r2SCAN predicts that Mn6N [C2/m, #12] has a bulk modulus of 86 GPa. In the lab, Ni2SiO4 (Pnma) shows a bulk modulus of 165 GPa (olivine, single crystal, 298 K, adiabatic). r²SCAN+U gives Ni2SiO4 [Pnma] a bulk modulus of 162 GPa. r²SCAN+rVV10 gives InAlAs2 [Pna21, #33] a bulk modulus of 69 GPa. When CaMnO3 (orthorhombic perovskite, Pnma) is measured, the bulk modulus is 173.4 GPa (powder, synchrotron XRD in diamond anvil cell). r2SCAN gives CaMnO3 [Cmcm, #63] a bulk modulus of 179 GPa. r2SCAN predicts that SrMn2SiAs [I4mm, #107] has a bulk modulus of 53 GPa. r2SCAN gives FePaO4 [I41/amd] a bulk modulus of 199 GPa. r2SCAN gives WRe4OsC3 [P63mc, #186] a bulk modulus of 417 GPa. r2SCAN predicts that Li4CoFeS4 [P1, #1] has a bulk modulus of 50 GPa. r2SCAN gives Fe2Ru3IrSn2 [Pn-3m, #224] a bulk modulus of 225 GPa. PBEsol predicts that NbV3Cr4Al4 [P-3m1, #164] has a bulk modulus of 149 GPa. r²SCAN+U gives NaCuNi3O8 [P63/mmc, #194] a bulk modulus of 67 GPa. r²SCAN+U gives Mn3MoO6 [R3] a bulk modulus of 132 GPa. r2SCAN predicts that W2Mo2Fe3 [P6/mmm] has a bulk modulus of 235 GPa. r²SCAN+U predicts that TaMoO5 [C2/c, #15] has a bulk modulus of 206 GPa. r2SCAN gives LuYMgSnO6 [R3, #146] a bulk modulus of 139 GPa. r2SCAN predicts that LiZnAs [P4/nmm] has a bulk modulus of 48 GPa. r2SCAN predicts that MoB2O6 [C2, #5] has a bulk modulus of 25 GPa. r²SCAN+U+rVV10 gives Fe2O(SO4)2·8H2O [P-1] a bulk modulus of 29 GPa. r2SCAN gives inverse Heusler Fe2CoGe a bulk modulus of 180 GPa. r2SCAN gives TaVC [P3m1, #156] a bulk modulus of 250 GPa. r2SCAN predicts that MoNiP [P-62m, #189] has a bulk modulus of 257 GPa. r2SCAN gives Ni3TlBiS2 [R-3m, #166] a bulk modulus of 77 GPa. r2SCAN predicts that U4Co4GaAl [P4/m, #83] has a bulk modulus of 111 GPa. r²SCAN+U gives Cs2FeO4 [Pnma, #62] a bulk modulus of 26 GPa.